{"formula": "monoclinic ordered Zn0.5Hg0.5S", "sg": "P21/m", "xc": "rev-vdW-DF2", "volume [A^3/atom]": 23.6}
{"formula": "orthorhombic MgHg2SSe2", "sg": "Cmc21", "xc": "r2SCAN", "volume [A^3/atom]": 27.2}
{"formula": "monoclinic ordered Ge0.125Si0.875", "sg": "Cm", "xc": "MACE-MPA-0 (machine-learned potential)", "volume [A^3/atom]": 20.8}
{"formula": "rhombohedral ScTi2MnO6", "sg": "R3", "xc": "SevenNet-l3i5 (machine-learned potential)", "volume [A^3/atom]": 11.1}
{"formula": "NiAs-type aluminium phosphide", "sg": "P63/mmc", "xc": "HSE06", "volume [A^3/atom]": 15.9}
{"formula": "Cu3Au-type TiPt3", "case": "uniaxial [001] strain of -1%", "xc": "optB88-vdW", "volume [A^3/atom]": 15.4, "measured": "unstrained TiPt3 (Pm-3m): volume 14.80 Å³/atom (diffraction)"}
{"formula": "monoclinic Cs2BaGe2Te4", "sg": "C2/m", "xc": "PBEsol", "volume [A^3/atom]": 38.0}
{"formula": "tetragonal K2CaBr4", "sg": "I4/mmm", "xc": "r2SCAN", "volume [A^3/atom]": 37.7}
{"formula": "tetragonal MnAl2", "sg": "P4/mmm", "xc": "r2SCAN", "remark": "doubtful", "volume [A^3/atom]": 16.3}
{"formula": "tetragonal triuranium silicide", "xc": "PBEsol+SOC", "volume [A^3/atom]": 18.5, "measured": "volume 19.77 Å³/atom (diffraction)"}
{"formula": "trigonal CdS (cadmium(II) sulfide)", "sg": "P3m1", "xc": "PBEsol", "volume [A^3/atom]": 24.7, "measured": "CdS (F-43m): volume 24.81 Å³/atom (diffraction)"}
{"formula": "tetragonal Al3Cu4", "sg": "I4/mmm", "xc": "LDA", "volume [A^3/atom]": 12.4}
{"formula": "InGaPAs", "sg": "Pmm2", "case": "+1.6% biaxial strain in the (001) plane", "xc": "r2SCAN", "volume [A^3/atom]": 24.6}
{"formula": "tetragonal HfSiO4 (hafnium orthosilicate)", "sg": "I41/amd", "xc": "r2SCAN", "volume [A^3/atom]": 10.7, "measured": "volume 10.73 Å³/atom (diffraction)"}
{"formula": "orthorhombic Pd5In", "sg": "Cmmm", "xc": "PET-OMAD-S (machine-learned potential)", "volume [A^3/atom]": 15.2}
{"formula": "cubic SmIr3B", "sg": "Pm-3m", "case": "(001) biaxial strain, ε = -1.5%", "xc": "PBEsol", "volume [A^3/atom]": 14.6}
{"formula": "Li2PbF6", "sg": "P-31m", "xc": "r2SCAN", "volume [A^3/atom]": 11.2}
{"formula": "LaMnSbO6", "sg": "P312", "xc": "PET-OMat-S (machine-learned potential)", "volume [A^3/atom]": 13.6}
{"formula": "ZrNbGe", "sg": "I4/mmm", "xc": "MACE-MPA-0 (machine-learned potential)", "volume [A^3/atom]": 18.8}
{"formula": "tetragonal CoFeAs", "sg": "P4/nmm", "xc": "PET-OMat-S (machine-learned potential)", "volume [A^3/atom]": 12.8}
{"formula": "triclinic C4H10Br2CuN10", "sg": "P-1", "case": "under 4 GPa pressure", "xc": "r2SCAN+rVV10", "volume [A^3/atom]": 9.2, "measured": "C4H10Br2CuN10 (P-1) at ambient pressure: volume 11.06 Å³/atom (295 K, diffraction)"}
{"formula": "AgYPo2", "sg": "Fd-3m", "xc": "r2SCAN", "volume [A^3/atom]": 31.5}
{"formula": "monoclinic SrAg2IrF8", "sg": "P2/m", "xc": "SevenNet-l3i5 (machine-learned potential)", "remark": "doubtful: it relaxed to a cell whose proportions differ from the given one's by over 8%", "volume [A^3/atom]": 16.4}
{"formula": "orthorhombic Mn5CoSn6", "sg": "Immm", "xc": "PBEsol", "volume [A^3/atom]": 17.7}